ScAgP2Se6 (P-31c): calculated and measured properties

Lattice constant c
- calculated, HSE06+D3: 13.72 Å
- calculated, r2SCAN+D3(BJ): 13.37 Å
- experiment: 13.349 Å (298 K, powder X-ray diffraction)

Lattice constant a
- calculated, HSE06+D3: 6.474 Å
- calculated, r2SCAN+D3(BJ): 6.459 Å
- experiment: 6.463 Å (298 K, powder X-ray diffraction)